Simulation summary

Within DFT-PBEsol, cubic Laves phase Al2Ca is found to have a volume of 20.9 Å³/atom. In the lab, it shows a volume of 21.49 Å³/atom (diffraction).
Ga2InScN4 [Pm, #6] (+4.5% uniaxial strain along [100]) was studied in DFT-HSE06 (remark: doubtful: the step to a band edge, which was taken from another method's bands, may not hold here), where its computed band gap equals 2.29 eV.
ZrHf2SiO8 [Cmmm, #65] was studied in LAK (remark: doubtful: it includes the strain energy of another functional's geometry), where its energy of formation equals -3.51 eV/atom.
SnZnO2 [P4mm, #99] was studied in PBE+D3(BJ), where its energy of formation equals -1.11 eV/atom.
Within HSE06@PBE, a sheet of Bi2BrICl4 (+1% biaxial strain in its plane) (remark: doubtful) is found to have an ionization energy of 7.84 eV.
Within rigid-ion Morse (force field), ZnMg5O6 [C2/m, #12] (+0.75% biaxial strain in the (010) plane) is found to have an energy relative to the unstrained cell of 1.151 meV/atom and a mean in-plane stress, positive in tension of 2.550 GPa.
CaMnO2 [I41/amd] was studied in DFT-PBE, where its energy of formation equals -2.08 eV/atom.
Within LAK, MnLaSi2 [Cmcm, #63] (+3.6% biaxial strain in the (100) plane, other dimensions held) is found to have a density of states within about 0.2 eV of the Fermi level of 0.447 states/eV per atom, a spin polarisation near the Fermi level of -23.66 % and a largest spin moment on one atom of 3.547 μB. In the lab, unstrained MnLaSi2 (TbFeSi2 type, Cmcm) shows an ordered moment of 2.07 μB (for Mn, neutron diffraction).
Nb4Ta4SiCN4 [C222, #21] (-4.5% biaxial strain in the (001) plane) was studied in DFT-PBEsol, where its longest distance from C to its first shell of neighbours equals 2.120 Å and its strain normal to the (001) plane equals 3.998 %.
Within DFT (LDA), BiSbO4 [P-4m2, #115] (remark: doubtful) is found to have a density of states within about 0.2 eV of the Fermi level of 0.195 states/eV per atom.
Within DFT-PBE, a two-dimensional structure of GaTlTe2 (+1.5% uniaxial strain in its plane, at right angles to a shortest lattice vector, other dimensions held) (remark: doubtful) is found to have an electron affinity of 4.09 eV.
ScSb [P6_3/mmc, #194] was studied in AM05 (remark: doubtful), where its density of states within about 0.2 eV of the Fermi level equals 0.108 states/eV per atom.
Within DFT-PBEsol, a two-dimensional structure of ordered In0.5Ga0.5Se (+2% biaxial strain in its plane) is found to have an energy relative to the unstrained cell of 6.021 meV/atom and a mean in-plane stress, positive in tension of 1.491 N/m.
VNbO4 [I-4m2] was studied in DFT-PBEsol, where its density of states within about 0.2 eV of the Fermi level equals 0.567 states/eV per atom, its spin polarisation near the Fermi level equals 89.86 %, its largest spin moment on one atom equals 1.617 μB and its energy relative to the Cm structure equals 18.65 meV/atom.
Within PET-OMat-S+D3(BJ) (machine-learned potential), AlB2P2Sb [P3m1] (at 10 GPa) is found to have a volume of 15.2 Å³/atom.
Within DFT-PBE, VPbCO [P3m1, #156] is found to have a computed band gap of 0.00 eV.
Within PET-OMAD-S (machine-learned potential), VTaN2 [P3m1, #156] is found to have a volume of 11.5 Å³/atom.
Mg2GeSiO6 [R3, #146] was studied in MACE-MPA-0+D3(BJ) (machine-learned potential), where its elastic constant C44 equals 94.74 GPa, its Poisson's ratio (Hill average) equals 0.248, its longitudinal speed of sound in a polycrystal equals 8.781 km/s, its transverse speed of sound in a polycrystal equals 5.085 km/s and its elastic Debye temperature equals 798.0 K.
wurtzite GaN [P63mc] (+3% biaxial strain in the (11-20) plane) was studied in PBE+D3, where its volume equals 12.2 Å³/atom. As measured, unstrained GaN (P63mc) has a volume of 11.52 Å³/atom (diffraction).
Within DFT-PBE, HfSSe [R3m] (-1% uniaxial strain along [1-100]) (remark: doubtful: the gap is so narrow that the bands may be inverted) is found to have a hole mass (harmonic mean over directions) of 0.319 m_e.
rock salt LaSb was studied in MACE-MPA-0 (machine-learned potential), where its shear modulus (Hill average) equals 31.46 GPa, its Young's modulus (Hill average) equals 77.94 GPa, its elastic constant C11 equals 118.9 GPa, its elastic constant C12 equals 15.11 GPa, its elastic constant C44 equals 22.23 GPa and its Poisson's ratio (Hill average) equals 0.239.
Within HSE06@PBE, HgPbS2 [P3m1, #156] is found to have a computed smallest direct gap of 1.679 eV.
A two-dimensional structure of Mn2AsPS6 was studied in DFT-PBEsol (remark: doubtful), where its electron affinity equals 4.66 eV.
MnS2 [Fd-3m] (spins ferromagnetic) was studied in DFT-PBE (remark: doubtful: it includes the strain energy of another functional's geometry), where its energy of formation equals -0.54 eV/atom. Experiment gives MnS2 (Pa-3) a formation enthalpy of -223.9 kJ/mol (298 K).